Simulation summary

Crystal  Symmetry  System  Method  Result  measured
Ba2TaMoO6  P4/mmm  -  r2SCAN  E_form -2.96 eV atom⁻¹  -
Ba2(NO3)(OH)3  P-62m  -  HSE06  average volume per atom 13.4 Å³/atom  volume 13.09 Å³/atom (150 K, diffraction)
Zr3Co  Cmcm  -  PBE  modulus of elasticity in shear 34 GPa; elastic modulus 93 GPa  -
LiVMoCl6  P312  -  r²SCAN+U  largest site-resolved magnetic moment 2.40 Bohr magnetons; magnetization 0.00 T  -
B20 manganese monosilicide  -  -  r2SCAN  E_form -0.33 eV atom⁻¹  formation enthalpy -58.8 kJ/mol, or -0.305 eV/atom (298 K)
SrNi(CN)2  R-3m  -  r2SCAN  E_form -0.25 eV atom⁻¹  -
ilmenite NaSbO3  R-3  -  PBEsol  density 4.87 g/cm3  density 4.8 g/cm³ (powder, commercial grade, about 95% pure)
CoFeO2(OH)2  Pm  -  r2SCAN  average volume per atom 7.7 Å³/atom  -
Ca3SmMgCu  F-43m  -  PBEsol  Hubbard-I f-to-conduction-band excitation energy 5.5 eV  -
Ba2GaTaO6  Cmcm  -  HSE06  theoretical bandgap 4.51 eV  -
Tl4Ge2Te5  P-1  -  r²SCAN+rVV10  modulus of elasticity in shear 10 GPa; elastic modulus 25 GPa  -
namansilite (NaMnSi2O6)  -  -  r²SCAN+rVV10  average volume per atom 10.5 Å³/atom  volume 10.60 Å³/atom (diffraction)
AgZn2BS4  I-4  -  r²SCANh  average volume per atom 18.0 Å³/atom  -
CsK4CuO3  P4/mmm  no spin  r2SCAN  E_form -1.16 eV atom⁻¹  -
ScNi  Pnma  -  r2SCAN  average volume per atom 16.3 Å³/atom  ScNi (Pm-3m): volume 15.94 Å³/atom (diffraction)
La3HfSb2As3  P63/mcm  -  r2SCAN  total magnetic moment per atom 0.00 μ_B/atom  -